Computed values

We ran PET-OMat-S (machine-learned potential) on BaNi2Ge(10-10) (P63/mmc, hexagonal) (7.1 Å slab) and found that its E_surf is 1.1 J/m^2. When the (11-20) surface of InGa4P5 (R3m) (3.9 Å film) is calculated with DFT-PBEsol, the electron affinity is 3.8 eV. We ran r²SCAN+D3(BJ)-ATM on Zr2O(001) (P42/mnm, tetragonal) (8.1 Å slab) and found that its electronic density of states near the Fermi level (within about 0.2 eV) is 0.831 states/eV per atom. We ran DFT-PBEsol on a neutral Co vacancy (next to 10 Co and 2 Ga) in Co7Ga (Fm-3m) (32-atom cell) and found that its electronic density of states near the Fermi level (within about 0.4 eV) is 1.369 states/eV per atom, its spin polarization P close to the Fermi level is -57.30 %, its total magnetization of the cell is 38.53 Bohr magnetons and its largest on-site spin moment is 1.601 Bohr magnetons. When Ba2LaRuO6 (P-1) is measured, the ordered moment is 1.96 μB (powder, for Ru, neutron diffraction). We ran HISS on Ba2LaRuO6 (P-1, triclinic) (remark: not the ground state; doubtful: differences from other cells or methods may come from unequal k-meshes, smearings or other settings) and found that its largest on-site spin moment is 1.975 Bohr magnetons. We ran HISS on a (100) thin film of Fe4Pd4Ni5 (roughly 9 angstroms thick, using the ordered phase's crystallographic axes, outermost iron atoms replaced by cobalt) and found that its largest on-site spin moment is 3.513 Bohr magnetons. We ran DFT-r2SCAN on Ta2Nb3Fe (Cm, monoclinic) and found that its cell volume per atom is 17 Å3/atom. We ran TM on a silver substitutional on gold (site 1 of 2) in AuIn2 (P31m, trigonal) (on 1 of 9 sublattice sites) and found that its electronic density of states near the Fermi level (within about 0.4 eV) is 0.414 states/eV per atom.